Calculated properties

According to r2SCAN+D4, PHF2 (P212121) has a net magnetic moment of 0.00 μB/atom. According to r2SCAN+rVV10, PbSe (I41/a) has a volume of 29.2 Å³/atom. Experiment gives PbSe (Fm-3m) a volume of 28.67 Å³/atom (298 K, diffraction). According to PBE, Na3AlAs2 (Ibam) (no spin) has a formation energy of -0.52 eV/atom. At the r²SCAN level, the lanthanum silver gallium oxide La₂AgGaO₆ (#148) shows a largest atomic moment of 0.69 μB, a magnetisation of 0.00 T and a lead of parallel spins over the best other order of -41 meV per magnetic atom.